First-principles data

W3MoO12 (space group P4mm), -0.75% biaxial strain in the (001) plane by DFT (PBEsol) => lattice constant a 5.281 Å, lattice constant c 7.932 Å, density 6.302 g/cm³, mean distance to the nearest neighbour 1.818 Å, shortest distance from Mo to its first shell of neighbours 1.729 Å, longest distance from Mo to its first shell of neighbours 1.883 Å
CdTe by DFT (PBEsol) => lattice constant a 6.493 Å, density 5.824 g/cm³, mean distance to the nearest neighbour 2.812 Å, shortest distance from Cd to its first shell of neighbours 2.812 Å, longest distance from Cd to its first shell of neighbours 2.812 Å; vs experiment: a = 6.483 Å (300 K), density 5.8 g/cm³ (zincblende, 300 K)
In₄Br₇ (space group R3̄m) by r2SCAN meta-GGA => lattice constant a 7.656 Å, lattice constant c 47.07 Å, density 4.248 g/cm³, mean distance to the nearest neighbour 2.741 Å; vs experiment: a = 7.577, c = 46.577 Å (diffraction)
PtPdSe₄ (space group P2₁/c) by rev-vdW-DF2 => lattice constant a 7.800 Å, lattice constant b 5.785 Å, lattice constant c 5.922 Å, density 7.674 g/cm³, mean distance to the nearest neighbour 2.448 Å, β of the conventional cell 91.14 °
CdZrSb2 (space group P3m1) by DFT (PBE) => lattice constant a 4.740 Å, lattice constant c 6.257 Å, density 6.100 g/cm³, mean distance to the nearest neighbour 2.873 Å
sulvanite-type Cu₃TaSe₄ by DFT (PBE) => lattice constant a 5.713 Å, density 6.122 g/cm³, mean distance to the nearest neighbour 2.464 Å, shortest distance from Ta to its first shell of neighbours 2.461 Å, longest distance from Ta to its first shell of neighbours 2.461 Å; vs experiment: a = 5.664 Å (powder)
ordered Hg₀.₅Zn₀.₅Se₀.₅Te₀.₅ (space group P3m1), +3% equibiaxial strain in (112̄0) by DFT (PBEsol) => lattice constant a 4.379 Å, lattice constant c 7.272 Å, density 6.689 g/cm³, mean distance to the nearest neighbour 2.575 Å, shortest distance from Zn to its first shell of neighbours 2.477 Å, longest distance from Zn to its first shell of neighbours 2.681 Å
ordered PbS₀.₅Se₀.₅ (space group P4/nmm), -0.75% equibiaxial strain in (001) by r2SCAN meta-GGA => lattice constant a 4.266 Å, lattice constant c 12.19 Å, density 7.864 g/cm³, mean distance to the nearest neighbour 2.988 Å, shortest distance from S to its first shell of neighbours 2.959 Å, longest distance from S to its first shell of neighbours 3.019 Å
NiO₈ICl (space group R3) by r2SCAN+rVV10 => lattice constant a 4.927 Å, lattice constant c 21.43 Å, density 3.859 g/cm³, mean distance to the nearest neighbour 1.644 Å
HfTiO4 (space group Pmmn), at 20 GPa by DFT (PBE) => lattice constant a 3.409 Å, lattice constant b 3.437 Å, lattice constant c 9.942 Å, density 8.280 g/cm³, mean distance to the nearest neighbour 1.970 Å, shortest distance from Ti to its first shell of neighbours 1.934 Å; vs experiment: HfTiO4 (Pbcn) at ambient pressure: density 7.21 g/cm³
Ga₂NP (space group P3m1) by DFT (PBEsol) => lattice constant a 3.503 Å, lattice constant c 5.841 Å, density 4.935 g/cm³, mean distance to the nearest neighbour 2.064 Å
Bi₇AsSe₄ (space group P3m1) by PBE+D3(BJ) => lattice constant a 4.107 Å, lattice constant c 23.84 Å, density 8.837 g/cm³, mean distance to the nearest neighbour 2.970 Å
HfZr5N6 (space group Cm), -0.8% biaxial strain in the (001) plane by DFT (PBEsol) => lattice constant a 12.06 Å, lattice constant b 3.132 Å, lattice constant c 7.750 Å, density 8.572 g/cm³, mean distance to the nearest neighbour 2.250 Å, shortest distance from Zr to its first shell of neighbours 2.253 Å
Pr₂Mn₃Ge (space group Ama2) by DFT (PBE) => lattice constant a 8.908 Å, lattice constant b 9.568 Å, lattice constant c 5.461 Å
Li2BiSbS4 (space group Pmma) by r2SCAN meta-GGA => lattice constant a 5.556 Å, lattice constant b 5.352 Å, lattice constant c 11.15 Å, density 4.736 g/cm³, mean distance to the nearest neighbour 2.674 Å
SiO₂ (space group C2) by DFT (PBEsol) => lattice constant a 7.625 Å, lattice constant b 11.99 Å, lattice constant c 4.932 Å, density 1.934 g/cm³, mean distance to the nearest neighbour 1.621 Å, β of the conventional cell 113.8 °; vs experiment: SiO2 (α): density 2.6 g/cm³
Mn₃Fe₃Sn₂N₂ (space group P4̄m2) by DFT (PBE) => lattice constant a 3.909 Å, lattice constant c 7.843 Å, density 8.281 g/cm³, mean distance to the nearest neighbour 2.116 Å
Mg2NiAgSb2 (space group I-4c2) by DFT (PBE) => lattice constant a 8.919 Å, lattice constant c 12.45 Å
Sc5Al3N8 (space group R-3m), -4.5% uniaxial strain along [1-100] by r2SCAN meta-GGA => lattice constant a 2.986 Å, lattice constant c 60.38 Å, density 4.337 g/cm³, mean distance to the nearest neighbour 2.073 Å, shortest distance from Sc to its first shell of neighbours 2.164 Å, longest distance from Sc to its first shell of neighbours 2.222 Å
Ga₃TeSe₂ (space group Cm), -3.6% equibiaxial strain in (001) by PBE+D3(BJ) => lattice constant a 15.70 Å, lattice constant b 3.748 Å, lattice constant c 12.04 Å, density 5.516 g/cm³, mean distance to the nearest neighbour 2.469 Å, shortest distance from Ga to its first shell of neighbours 2.411 Å
orthorhombic GeS, +1.2% equibiaxial strain in (100) by rev-vdW-DF2 => lattice constant a 10.55 Å, lattice constant b 3.732 Å, lattice constant c 4.331 Å, density 4.080 g/cm³, mean distance to the nearest neighbour 2.455 Å, shortest distance from S to its first shell of neighbours 2.455 Å; vs experiment: GeS (Pnma): a = 10.44, b = 3.65, c = 4.3 Å (diffraction, on the paper's own axes); unstrained GeS (orthorhombic, Pnma): density 4.24 g/cm³ (single crystal, calculated from X-ray cell)
AlB2-type NbB₂, -1% [0001] uniaxial strain by DFT (PBEsol) => lattice constant a 3.103 Å, lattice constant c 3.259 Å, density 6.999 g/cm³, mean distance to the nearest neighbour 2.002 Å, shortest distance from Nb to its first shell of neighbours 2.422 Å, longest distance from Nb to its first shell of neighbours 2.422 Å; vs experiment: unstrained NbB2 (AlB2 type (C32), P6/mmm): a = 3.089, c = 3.303 Å (ideal composition, X-ray diffraction); unstrained NbB2 (hexagonal, P6/mmm): density 6.98 g/cm³
Fe₂Ni (space group P3̄m1), -2.4% equibiaxial strain in (0001) by DFT (PBE) => lattice constant a 3.932 Å, lattice constant c 2.492 Å, density 8.480 g/cm³, mean distance to the nearest neighbour 2.406 Å, shortest distance from Ni to its first shell of neighbours 2.429 Å, longest distance from Ni to its first shell of neighbours 2.492 Å
RbCoW₂O₈ (space group C2/m) by PBE+U => lattice constant a 9.989 Å, lattice constant b 5.802 Å, lattice constant c 7.776 Å, β of the conventional cell 91.50 °